Relaxed structures from a DFT study of Cu on Ce's site in CeO2 (Fm-3m)

They can include metastable forms and reference structures, such as a clean host or a free molecule. Learned potentials proposed many of the starting structures, and made any amorphous part.

A periodic cell (Ce38CuO78, charge -3), relaxed in r2SCAN:
117
Lattice="-8.1565 5.4377 8.1565 -8.1565 -8.1565 5.4377 8.1565 5.4377 8.1565" pbc="T T T"
O -1.389 -1.389 1.386
Ce -2.71 0 2.726
O -4.075 -4.08 4.073
O -4.082 -1.365 4.089
O -1.363 -1.359 4.091
O 1.35 1.344 4.133
O -4.077 1.362 4.083
O -1.361 1.35 4.098
Ce -5.46 -5.477 5.441
Ce -2.718 -2.725 5.431
Ce -5.436 0.011 5.448
Ce 0.001 -0.003 5.443
Ce -2.715 2.722 5.441
Ce 2.721 2.711 5.438
O -6.663 3.966 6.679
O -4.075 -4.079 6.805
O -6.808 -4.04 6.793
O -6.792 -1.36 6.799
O -4.076 -1.36 6.799
O -1.366 -1.36 6.799
O -6.808 1.32 6.804
O -4.075 1.359 6.794
O -1.358 1.36 6.813
O 1.361 1.358 6.828
O -4.016 4.088 6.807
O -1.326 4.07 6.799
O 1.365 4.073 6.8
O 4.063 4.076 6.801
O -6.663 -6.686 6.919
Ce -8.133 -5.476 8.126
Ce -5.437 -2.731 8.15
Ce -8.155 -0.004 8.156
Ce -2.719 0.006 8.166
Ce 0.01 2.711 8.173
Ce -5.46 2.757 8.157
Ce -2.696 5.437 8.158
Ce 2.728 5.437 8.159
Cu 7.128 5.437 8.157
O -9.516 -4.081 9.521
O -6.784 -4.093 9.518
O -4.077 -4.082 9.514
O -9.515 -1.374 9.519
O -6.795 -1.389 9.516
O -4.082 -1.354 9.509
O -1.363 -1.361 9.506
O -9.516 1.342 9.509
O -6.807 1.306 9.503
O -4.075 1.36 9.524
O -1.36 1.364 9.52
O 1.373 1.359 9.532
O -4.017 4.087 9.508
O -1.326 4.078 9.525
O 1.365 4.08 9.523
O 4.064 4.079 9.519
O -6.664 3.958 9.628
Ce -8.134 2.75 10.838
Ce -5.461 5.436 10.838
Ce -8.146 -2.734 10.87
Ce -2.71 -2.719 10.871
Ce -10.871 -0.002 10.881
Ce -5.435 0 10.87
Ce 0.024 -0.032 10.915
Ce -2.714 2.72 10.873
Ce 2.722 2.718 10.884
Ce 0.01 5.452 10.884
O -12.173 -1.368 12.247
O -9.482 -1.36 12.228
O -6.792 -1.362 12.232
O -4.093 -1.362 12.234
O -1.389 -1.33 12.211
O -9.517 1.355 12.235
O -6.784 1.359 12.222
O -4.078 1.363 12.233
O -1.359 1.376 12.245
O -4.074 4.073 12.236
O -1.358 4.093 12.236
O 1.362 4.107 12.237
O -4.075 6.804 12.236
O -1.359 6.799 12.232
O 1.372 6.811 12.237
O 1.351 1.412 12.252
O -6.808 4.083 12.276
Ce -8.146 0.007 13.581
Ce -2.71 0.006 13.595
Ce -5.437 2.727 13.584
Ce 0.001 2.722 13.598
Ce -2.718 5.446 13.589
Ce 0.024 8.195 13.628
O -12.172 -1.37 14.947
O -9.514 1.358 14.94
O -6.795 1.36 14.926
O -4.082 6.788 14.95
O -1.388 9.49 14.925
O -9.483 -1.352 14.955
O -6.791 -1.355 14.953
O -4.093 -1.357 14.954
O -1.388 -1.334 14.984
O -4.082 1.368 14.96
O -1.363 1.371 14.954
O -6.79 4.078 14.955
O -4.076 4.078 14.955
O -1.364 4.078 14.955
O -1.363 6.786 14.957
Ce -10.871 -0.004 16.313
Ce -5.435 0.007 16.315
Ce -8.156 2.721 16.311
Ce -2.719 2.711 16.321
Ce -5.436 5.429 16.326
Ce -2.71 8.15 16.314
O -6.805 1.374 17.62
O -6.808 4.072 17.635
O -9.516 1.368 17.658
O -4.075 1.352 17.675
O -4.074 4.083 17.673
O -4.078 6.793 17.677
Ce -5.46 2.72 19.073
O -6.662 4.198 20.28

A periodic cell (Ce38CuO78, charge -1), relaxed in r2SCAN:
117
Lattice="-8.1565 5.4377 8.1565 -8.1565 -8.1565 5.4377 8.1565 5.4377 8.1565" pbc="T T T"
O -1.339 -1.286 1.289
Ce -2.738 0.003 2.755
O -1.368 -1.361 4.043
O -1.363 1.365 4.038
O -4.065 -4.074 4.067
O -4.078 -1.359 4.087
O 1.352 1.348 4.13
O -4.072 1.356 4.079
Ce -5.443 -5.476 5.439
Ce -2.71 -2.732 5.434
Ce 0.006 0 5.435
Ce -2.704 2.732 5.436
Ce 2.723 2.708 5.434
Ce -5.433 0.006 5.452
O -6.65 3.954 6.664
O -4.069 -4.081 6.798
O -6.809 -4.037 6.787
O -6.791 -1.36 6.796
O -4.069 -1.36 6.795
O -1.356 -1.359 6.795
O -6.809 1.318 6.802
O -4.069 1.362 6.793
O -1.351 1.359 6.783
O 1.366 1.357 6.821
O -4.005 4.091 6.799
O -1.312 4.071 6.793
O 1.389 4.079 6.795
O 4.095 4.068 6.793
O -6.652 -6.673 6.927
Ce -8.093 -5.466 8.127
Ce -5.433 -2.725 8.139
Ce -8.15 0 8.155
Ce -2.711 0.013 8.156
Ce 0.019 2.712 8.163
Ce -5.442 2.757 8.152
Ce -2.681 5.438 8.155
Ce 2.733 5.438 8.155
O -9.498 -4.066 9.515
O -6.777 -4.1 9.504
O -4.072 -4.075 9.511
O -6.79 -1.385 9.511
O -4.078 -1.359 9.504
O -1.369 -1.358 9.546
O -9.508 -1.347 9.515
O -6.805 1.305 9.503
O 1.379 1.348 9.536
O -9.519 1.398 9.519
O -4.065 1.355 9.523
O -1.342 1.36 9.502
O -4.006 4.082 9.502
O -1.312 4.075 9.521
O 1.389 4.077 9.514
O 4.097 4.075 9.524
O -6.652 3.947 9.637
Ce -2.739 -2.722 10.836
Ce -8.093 2.746 10.844
Ce -5.443 5.435 10.836
Ce -8.137 -2.727 10.867
Ce -10.861 0 10.887
Ce -5.433 0.001 10.863
Ce 0.063 -0.028 10.902
Ce -2.704 2.718 10.86
Ce 2.723 2.717 10.884
Ce 0.019 5.446 10.88
O -12.162 -1.363 12.247
O -9.468 -1.357 12.226
O -6.768 -1.359 12.234
O -4.06 -1.357 12.222
O -1.362 1.32 12.227
O -9.498 1.358 12.245
O -6.777 1.37 12.21
O -4.073 1.363 12.237
O 1.352 1.413 12.245
O -4.069 4.075 12.229
O -1.352 4.066 12.233
O 1.367 4.103 12.235
O -4.065 6.806 12.238
O -1.341 6.785 12.231
O 1.379 6.819 12.244
O -1.339 -1.431 12.302
O -6.81 4.086 12.274
Cu -1.115 -2.718 13.592
Ce -8.137 0.006 13.584
Ce -2.738 0.039 13.589
Ce -5.433 2.735 13.586
Ce 0.006 2.719 13.592
Ce -2.71 5.44 13.579
Ce 0.064 8.186 13.62
O -12.162 -1.372 14.948
O -1.339 -1.427 14.878
O -6.791 1.363 14.927
O -9.468 -1.352 14.955
O -6.768 -1.36 14.952
O -4.061 -1.349 14.955
O -1.369 1.328 14.954
O -9.508 1.359 14.963
O -4.077 1.37 14.951
O -6.791 4.078 14.951
O -4.07 4.078 14.951
O -1.355 4.079 14.951
O -4.077 6.786 14.951
O -1.368 6.83 14.95
O -1.338 9.585 15.024
Ce -10.861 -0.013 16.312
Ce -5.433 0.011 16.312
Ce -8.151 2.719 16.312
Ce -2.711 2.717 16.323
Ce -5.433 5.421 16.317
Ce -2.738 8.118 16.314
O -6.804 1.371 17.616
O -6.81 4.07 17.629
O -9.52 1.354 17.71
O -4.066 1.351 17.666
O -4.069 4.081 17.673
O -4.073 6.794 17.667
Ce -5.441 2.722 19.068
O -6.651 4.209 20.265

A periodic cell (Ce38CuO78, charge +1, atomic moments summing to 1.8 μB), relaxed in r2SCAN with forces of up to 0.28 eV/Å left:
117
Lattice="-8.1565 5.4377 8.1565 -8.1565 -8.1565 5.4377 8.1565 5.4377 8.1565" pbc="T T T"
O -1.329 -1.363 1.349
Ce -2.689 0.025 2.685
O 1.361 1.343 3.817
O -4.045 -4.057 4.077
O -4.07 -1.354 4.072
O -1.336 -1.353 4.059
O -4.071 1.361 4.073
O -1.353 1.366 4.159
Ce -5.332 -5.329 5.41
Ce -2.69 -2.686 5.434
Ce -5.43 -0.018 5.423
Ce 0 -0.007 5.429
Ce 2.727 2.723 5.416
Ce -2.724 2.7 5.457
O -7.315 -7.157 5.553
O 1.361 1.355 6.689
O -6.777 -4.255 6.799
O -4.048 -4.052 6.786
O -6.791 -1.435 6.8
O -4.078 -1.357 6.799
O -1.35 -1.356 6.761
O -6.792 1.318 6.801
O -4.082 1.356 6.795
O -1.358 1.353 6.828
O -6.774 4.046 6.811
O -4.073 4.072 6.808
O -1.367 4.084 6.805
O 1.363 4.069 6.794
O 4.09 4.062 6.778
Ce -2.732 -0.013 8.147
Ce -0.005 2.728 8.136
Ce 2.713 5.428 8.15
Ce -8.274 -5.381 8.198
Ce -5.437 -2.727 8.177
Ce -8.153 -0.004 8.161
Ce -5.428 2.69 8.167
Cu -8.123 4.481 8.178
Ce -2.739 5.435 8.157
O -1.345 -1.357 9.445
O -9.548 -4.072 9.52
O -6.829 -4.066 9.534
O -4.097 -4.098 9.5
O -9.512 -1.356 9.519
O -6.791 -1.357 9.517
O -4.075 -1.371 9.523
O -9.522 1.353 9.525
O -6.801 1.372 9.522
O -4.086 1.353 9.514
O -1.383 1.363 9.528
O 1.332 1.363 9.451
O -4.058 4.068 9.533
O -1.358 4.083 9.509
O 1.358 4.074 9.515
O 4.089 4.062 9.506
O -6.775 4.111 9.558
Ce -0.096 0.035 10.843
Ce -8.161 -2.708 10.891
Ce -2.691 -2.693 10.914
Ce -10.868 -0.004 10.86
Ce -5.435 -0.009 10.887
Ce -8.152 2.706 10.895
Ce -2.712 2.715 10.887
Ce 2.721 2.73 10.853
Ce -5.38 5.344 10.938
Ce -0.012 5.432 10.876
O -1.497 -1.194 12.079
O -9.552 -1.362 12.242
O -6.833 -1.364 12.238
O -4.131 -1.384 12.248
O -12.287 -1.349 12.219
O -6.791 1.346 12.249
O -4.068 1.345 12.24
O 1.395 1.326 12.2
O -9.505 1.361 12.243
O -1.332 1.425 12.242
O -4.069 4.058 12.245
O -1.353 4.099 12.24
O 1.363 4.061 12.228
O -1.356 6.809 12.233
O 1.363 6.778 12.235
O -6.77 4.055 12.295
O -4.067 6.77 12.257
O 1.274 -1.365 12.466
Ce -8.172 -0.001 13.603
Ce -2.695 -0.028 13.594
Ce -5.431 2.683 13.626
Ce 0.007 2.716 13.587
Ce -2.703 5.444 13.616
Ce 0 8.145 13.592
O -4.117 -1.384 14.944
O -9.604 -1.36 14.957
O -6.843 -1.365 14.954
O -12.417 -1.349 14.967
O -6.798 1.35 14.962
O -4.077 1.347 14.972
O -9.506 1.36 14.975
O -1.35 1.438 14.955
O -6.799 4.072 15.033
O -4.08 4.076 14.957
O -1.351 4.107 14.954
O -4.087 6.793 14.965
O -1.357 6.805 14.957
O -1.32 9.519 14.983
O -1.443 -1.211 15.104
Ce -10.881 0.008 16.335
Ce -5.439 -0.027 16.307
Ce -8.159 2.708 16.331
Ce -2.73 2.737 16.304
Ce -5.441 5.436 16.323
Ce -2.728 8.159 16.308
O -6.789 1.345 17.677
O -9.522 1.356 17.692
O -4.095 1.353 17.693
O -4.076 4.058 17.661
O -4.094 6.778 17.679
O -6.784 4.073 17.834
Ce -5.41 2.648 19.006

A periodic cell (Ce38CuO78, charge +3), relaxed in r2SCAN:
117
Lattice="-8.1565 5.4377 8.1565 -8.1565 -8.1565 5.4377 8.1565 5.4377 8.1565" pbc="T T T"
O -1.288 -1.378 1.311
Ce -2.721 -0.038 2.728
O 1.379 1.371 3.863
O -1.347 -1.355 4.041
O -1.369 1.38 3.998
O -4.032 -4.05 4.083
O -4.055 -1.346 4.068
O -4.073 1.337 4.074
Ce -5.33 -5.28 5.436
Ce -5.432 -0.013 5.431
Ce 0.005 0.003 5.42
Ce -2.715 2.701 5.438
Ce 2.736 2.726 5.436
Ce -2.682 -2.692 5.45
O -7.84 -7.139 6.133
O -1.336 -1.352 6.746
O 1.36 1.353 6.697
O -6.762 -4.154 6.837
O -4.035 -4.042 6.803
O -6.792 -1.387 6.807
O -4.069 -1.35 6.803
O -6.786 1.365 6.8
O -4.069 1.358 6.792
O -1.348 1.355 6.76
O -4.09 4.063 6.791
O -1.376 4.085 6.816
O 1.379 4.076 6.812
O 4.116 4.064 6.79
O -6.846 4.138 6.878
Ce -2.715 -0.006 8.14
Ce -0.001 2.728 8.136
Ce -8.183 -5.301 8.242
Ce -5.423 -2.693 8.186
Ce -8.157 -0.007 8.168
Ce -5.407 2.671 8.165
Cu -8.143 4.278 8.178
Ce -2.755 5.434 8.162
Ce 2.725 5.427 8.153
O -1.339 -1.364 9.426
O 1.328 1.354 9.45
O -9.515 -4.059 9.544
O -4.087 -4.087 9.513
O -4.069 -1.357 9.53
O -9.517 -1.349 9.525
O -6.795 -1.348 9.527
O -9.532 1.349 9.54
O -6.802 1.362 9.532
O -4.084 1.363 9.503
O -1.375 1.36 9.52
O -6.833 4.083 9.489
O -4.088 4.08 9.534
O -1.373 4.086 9.508
O 1.359 4.075 9.517
O 4.105 4.061 9.524
O -6.809 -4.048 9.558
Ce -8.17 -2.693 10.915
Ce -2.716 -2.681 10.889
Ce -10.883 -0.009 10.865
Ce -5.454 -0.005 10.883
Ce -0.1 0.034 10.878
Ce -8.149 2.664 10.918
Ce -2.71 2.733 10.867
Ce 2.709 2.723 10.857
Ce -0.003 5.427 10.878
Ce -5.379 5.364 10.953
O -1.599 -1.168 12.015
O -12.406 -1.348 12.225
O -4.069 1.363 12.22
O -1.337 1.439 12.248
O 1.419 1.352 12.177
O -4.076 4.072 12.24
O -1.349 4.1 12.239
O 1.363 4.065 12.239
O -1.349 6.805 12.237
O 1.364 6.779 12.23
O -9.608 -1.362 12.254
O -6.868 -1.361 12.254
O -4.185 -1.366 12.259
O -9.493 1.353 12.261
O -6.791 1.351 12.264
O -6.777 4.07 12.275
O -4.062 6.771 12.259
O 0.797 -0.969 13.161
Ce -2.735 0.04 13.507
Ce -8.169 -0.002 13.623
Ce -5.439 2.701 13.637
Ce 0.011 2.731 13.596
Ce -2.704 5.435 13.613
Ce 0.008 8.122 13.571
O -1.009 -1.266 14.744
O -4.092 1.355 14.939
O -9.586 -1.362 14.962
O -6.759 -1.367 14.957
O -3.905 -1.365 14.966
O -12.441 -1.343 14.981
O -9.501 1.361 15
O -6.799 1.351 14.981
O -1.371 1.387 14.984
O -6.801 4.077 15.049
O -4.08 4.078 14.959
O -1.346 4.084 14.953
O -4.091 6.792 14.973
O -1.362 6.798 14.959
O -1.273 9.523 15.042
Ce -10.875 0.008 16.347
Ce -5.414 -0.023 16.308
Ce -8.158 2.704 16.345
Ce -2.722 2.735 16.301
Ce -5.449 5.435 16.33
Ce -2.746 8.116 16.311
O -9.519 1.349 17.727
O -6.764 1.329 17.697
O -4.071 1.34 17.673
O -4.082 4.043 17.664
O -4.101 6.768 17.679
O -6.796 4.064 17.938
Ce -5.389 2.646 18.993

A periodic cell (Ce38CuO78, charge -2, atomic moments summing to 1 μB), relaxed in r2SCAN:
117
Lattice="-8.1565 5.4377 8.1565 -8.1565 -8.1565 5.4377 8.1565 5.4377 8.1565" pbc="T T T"
O -1.364 -1.351 1.35
Ce -2.716 0.002 2.736
O -4.07 -4.076 4.07
O -4.077 -1.361 4.086
O -1.363 -1.359 4.073
O 1.352 1.346 4.129
O -4.072 1.359 4.078
O -1.36 1.356 4.075
Ce -5.451 -5.476 5.44
Ce -2.714 -2.727 5.432
Ce -5.434 0.011 5.449
Ce 0.005 -0.001 5.44
Ce -2.709 2.727 5.44
Ce 2.723 2.71 5.435
O -6.658 3.963 6.674
O -4.071 -4.08 6.802
O -6.808 -4.04 6.79
O -6.789 -1.359 6.797
O -4.072 -1.36 6.797
O -1.359 -1.359 6.797
O -6.808 1.321 6.803
O -4.072 1.362 6.792
O -1.353 1.361 6.802
O 1.366 1.358 6.824
O -4.011 4.09 6.803
O -1.318 4.072 6.795
O 1.379 4.076 6.797
O 4.082 4.074 6.798
O -6.659 -6.682 6.92
Ce -8.119 -5.474 8.123
Ce -5.434 -2.729 8.145
Ce -8.151 -0.002 8.155
Ce -2.714 0.009 8.161
Ce 0.017 2.712 8.169
Ce -5.452 2.758 8.154
Ce -2.688 5.438 8.156
Ce 2.734 5.438 8.157
Cu 7.125 5.438 8.156
O -9.507 -4.076 9.517
O -6.779 -4.097 9.51
O -4.071 -4.078 9.514
O -9.51 -1.364 9.517
O -6.79 -1.386 9.513
O -4.077 -1.357 9.509
O -1.364 -1.36 9.52
O -6.805 1.308 9.503
O -9.516 1.363 9.511
O -4.07 1.358 9.523
O -1.351 1.361 9.514
O 1.377 1.354 9.534
O -4.012 4.085 9.504
O -1.318 4.077 9.522
O 1.379 4.079 9.519
O 4.083 4.079 9.52
O -6.659 3.955 9.629
Ce -8.119 2.752 10.837
Ce -5.452 5.435 10.836
Ce -8.14 -2.732 10.867
Ce -2.716 -2.72 10.858
Ce -10.866 -0.002 10.883
Ce -5.433 0.002 10.866
Ce 0.038 -0.033 10.912
Ce -2.709 2.722 10.867
Ce 2.724 2.717 10.884
Ce 0.016 5.451 10.882
O -12.168 -1.366 12.246
O -9.474 -1.357 12.227
O -6.778 -1.36 12.232
O -4.074 -1.359 12.23
O -1.363 -1.367 12.244
O -9.507 1.358 12.236
O -6.779 1.365 12.215
O -4.072 1.361 12.235
O -1.359 1.356 12.238
O 1.352 1.411 12.248
O -4.071 4.073 12.232
O -1.354 4.084 12.234
O 1.366 4.105 12.236
O -4.07 6.805 12.236
O -1.35 6.796 12.233
O 1.377 6.816 12.24
O -6.809 4.085 12.273
Ce -8.14 0.008 13.58
Ce -2.716 0.018 13.593
Ce -5.434 2.731 13.583
Ce 0.005 2.721 13.595
Ce -2.714 5.443 13.585
Ce 0.038 8.194 13.627
O -12.167 -1.37 14.947
O -1.363 -1.367 14.945
O -9.51 1.358 14.947
O -6.791 1.362 14.927
O -9.474 -1.352 14.955
O -6.777 -1.356 14.952
O -4.074 -1.354 14.954
O -4.077 1.367 14.955
O -1.365 1.356 14.953
O -6.788 4.078 14.953
O -4.072 4.079 14.953
O -1.358 4.079 14.953
O -4.077 6.79 14.95
O -1.364 6.803 14.954
O -1.363 9.525 14.961
Ce -10.865 -0.008 16.311
Ce -5.433 0.009 16.314
Ce -8.152 2.721 16.31
Ce -2.714 2.714 16.321
Ce -5.434 5.427 16.323
Ce -2.716 8.139 16.314
O -6.804 1.373 17.619
O -6.809 4.072 17.633
O -9.516 1.364 17.676
O -4.07 1.352 17.671
O -4.071 4.084 17.673
O -4.072 6.796 17.672
Ce -5.452 2.721 19.07
O -6.658 4.202 20.275

A periodic cell (Ce38CuO78, atomic moments summing to 1 μB), relaxed in r2SCAN:
117
Lattice="-8.1565 5.4377 8.1565 -8.1565 -8.1565 5.4377 8.1565 5.4377 8.1565" pbc="T T T"
O -1.337 -1.365 1.354
Ce -2.694 0.022 2.683
O 1.355 1.339 3.788
O -4.057 -4.062 4.055
O -4.077 -1.357 4.071
O -1.343 -1.358 4.061
O -4.075 1.361 4.071
O -1.354 1.362 4.155
Ce -5.383 -5.372 5.381
Ce -2.707 -2.701 5.431
Ce -5.435 -0.015 5.423
Ce -0.006 -0.012 5.42
Ce 2.722 2.719 5.407
O -7.051 -7.032 5.548
Ce -2.73 2.702 5.451
O 1.355 1.352 6.681
O -6.786 -4.211 6.809
O -4.059 -4.061 6.779
O -6.796 -1.421 6.795
O -4.082 -1.362 6.796
O -1.357 -1.359 6.762
O -6.797 1.315 6.797
O -4.084 1.35 6.792
O -1.361 1.35 6.827
O -6.774 4.029 6.808
O -4.072 4.064 6.811
O -1.366 4.077 6.797
O 1.36 4.065 6.793
O 4.084 4.059 6.774
Ce -0.007 2.718 8.14
Ce 2.709 5.428 8.147
Ce -8.274 -5.388 8.167
Ce -5.442 -2.739 8.162
Ce -8.158 -0.007 8.156
Ce -2.728 -0.017 8.151
Ce -5.435 2.689 8.163
Cu -8.121 4.481 8.181
Ce -2.735 5.436 8.154
O -9.549 -4.079 9.51
O -6.832 -4.078 9.533
O -4.103 -4.103 9.496
O -9.517 -1.363 9.516
O -6.797 -1.37 9.512
O -4.078 -1.373 9.519
O -1.35 -1.366 9.455
O -9.521 1.349 9.517
O -6.804 1.349 9.517
O -4.086 1.346 9.513
O -1.379 1.357 9.529
O 1.343 1.365 9.454
O -4.059 4.061 9.524
O -1.357 4.077 9.507
O 1.353 4.075 9.512
O 4.084 4.066 9.501
O -6.775 4.072 9.569
Ce -8.161 -2.717 10.884
Ce -2.691 -2.696 10.912
Ce -10.87 -0.005 10.858
Ce -5.438 -0.016 10.88
Ce -0.073 0.016 10.876
Ce -8.155 2.706 10.886
Ce -2.711 2.706 10.882
Ce 2.718 2.732 10.851
Ce -5.387 5.34 10.905
Ce -0.014 5.437 10.874
O -1.504 -1.202 12.094
O -12.234 -1.363 12.225
O -9.531 -1.366 12.236
O -6.828 -1.368 12.233
O -4.135 -1.387 12.244
O -6.795 1.344 12.244
O -4.075 1.343 12.235
O -9.512 1.356 12.239
O -1.343 1.422 12.245
O 1.373 1.376 12.205
O -4.074 4.055 12.235
O -1.358 4.098 12.236
O 1.358 4.083 12.226
O -1.365 6.805 12.228
O 1.359 6.789 12.232
O -6.776 4.056 12.286
O -4.077 6.766 12.254
Ce -8.172 -0.004 13.597
Ce -2.7 -0.032 13.592
Ce -5.437 2.686 13.616
Ce 0.003 2.721 13.586
Ce -2.712 5.444 13.608
Ce -0.004 8.152 13.591
O -4.132 -1.383 14.942
O -1.36 1.435 14.95
O -12.378 -1.356 14.976
O -9.589 -1.362 14.951
O -6.844 -1.364 14.951
O -4.084 1.349 14.97
O -9.514 1.356 14.965
O -6.801 1.35 14.958
O -6.804 4.071 15.006
O -4.086 4.074 14.953
O -1.361 4.107 14.953
O -4.09 6.792 14.956
O -1.364 6.807 14.951
O -1.325 9.529 14.976
O -1.471 -1.212 15.107
Ce -10.893 0.003 16.32
Ce -5.444 -0.018 16.311
Ce -8.161 2.713 16.328
Ce -2.741 2.733 16.308
Ce -5.447 5.432 16.32
Ce -2.725 8.163 16.305
O -6.803 1.349 17.676
O -9.529 1.353 17.685
O -4.098 1.353 17.69
O -4.081 4.068 17.663
O -4.09 6.785 17.667
O -6.79 4.075 17.773
Ce -5.432 2.666 19.037
O -6.826 4.075 20.451

A periodic cell (Ce38CuO78, charge +2, atomic moments summing to 0.9 μB), relaxed in r2SCAN:
117
Lattice="-8.1565 5.4377 8.1565 -8.1565 -8.1565 5.4377 8.1565 5.4377 8.1565" pbc="T T T"
O -1.288 -1.356 1.299
Ce -2.693 0.055 2.69
O 1.366 1.348 3.813
O -1.338 -1.351 4.031
O -4.038 -4.038 4.075
O -4.068 -1.334 4.074
O -4.066 1.373 4.07
O -1.353 1.371 4.152
Ce -5.325 -5.295 5.42
Ce -2.687 -2.674 5.435
Ce -5.428 -0.016 5.423
Ce 0.001 0.001 5.422
Ce 2.726 2.733 5.415
Ce -2.723 2.711 5.455
O -7.225 -7.072 5.622
O 1.358 1.359 6.684
O -6.772 -4.215 6.806
O -4.04 -4.038 6.792
O -6.792 -1.411 6.803
O -4.075 -1.348 6.802
O -1.345 -1.349 6.75
O -6.789 1.336 6.801
O -4.079 1.362 6.796
O -1.356 1.359 6.821
O -4.108 4.075 6.802
O -1.38 4.091 6.805
O 1.368 4.075 6.796
O 4.114 4.062 6.776
O -6.849 4.071 6.875
Ce -2.726 -0.005 8.142
Ce -0.007 2.733 8.133
Ce -8.27 -5.367 8.194
Ce -5.438 -2.714 8.181
Ce -8.155 -0.004 8.164
Ce -5.416 2.673 8.169
Cu -8.149 4.319 8.177
Ce 2.717 5.433 8.151
O -1.345 -1.352 9.44
O 1.328 1.366 9.449
O -9.545 -4.067 9.519
O -6.828 -4.06 9.537
O -4.095 -4.083 9.504
O -4.07 -1.362 9.531
O -9.514 -1.349 9.522
O -6.792 -1.347 9.521
O -9.529 1.359 9.535
O -6.799 1.381 9.533
O -4.085 1.357 9.511
O -1.383 1.369 9.526
O -6.85 4.133 9.491
O -4.094 4.072 9.537
O -1.373 4.089 9.507
O 1.362 4.078 9.513
O 4.111 4.061 9.512
Ce -0.098 0.056 10.838
Ce -8.162 -2.702 10.893
Ce -2.695 -2.663 10.909
Ce -10.869 -0.003 10.866
Ce -5.435 -0.007 10.894
Ce -8.15 2.684 10.918
Ce -2.716 2.721 10.889
Ce 2.721 2.74 10.856
Ce -5.375 5.367 10.944
Ce -0.014 5.432 10.871
O -1.485 -1.188 12.075
O -9.557 -1.359 12.247
O -6.829 -1.361 12.243
O -4.124 -1.38 12.249
O -12.296 -1.342 12.22
O 1.394 1.334 12.2
O -4.069 1.354 12.239
O -1.333 1.432 12.239
O -4.07 4.072 12.245
O -1.354 4.104 12.239
O 1.364 4.065 12.228
O -1.355 6.811 12.233
O 1.361 6.78 12.234
O -6.793 1.347 12.261
O -9.499 1.363 12.255
O -6.765 4.056 12.266
O -4.069 6.777 12.255
O 1.288 -1.36 12.525
Ce -10.903 -2.713 13.597
Ce -8.171 -0.003 13.616
Ce -2.69 -0.018 13.594
Ce -5.428 2.688 13.629
Ce 0.009 2.728 13.588
Ce -2.706 5.442 13.615
Ce 0.001 8.122 13.575
O -4.113 -1.381 14.947
O -9.605 -1.356 14.958
O -6.838 -1.363 14.956
O -12.414 -1.342 14.974
O -4.074 1.35 14.97
O -9.502 1.368 14.994
O -6.795 1.355 14.979
O -1.347 1.443 14.952
O -6.801 4.075 15.027
O -4.081 4.078 14.958
O -1.35 4.114 14.957
O -4.094 6.793 14.967
O -1.364 6.813 14.956
O -1.276 9.534 15.039
O -1.437 -1.204 15.097
Ce -10.88 0.018 16.339
Ce -5.436 -0.018 16.308
Ce -8.159 2.711 16.336
Ce -2.727 2.741 16.303
Ce -5.449 5.439 16.32
Ce -2.756 8.133 16.311
O -6.781 1.343 17.707
O -9.523 1.358 17.726
O -4.092 1.368 17.692
O -4.082 4.06 17.666
O -4.101 6.778 17.676
O -6.786 4.074 17.847
Ce -5.399 2.667 18.995
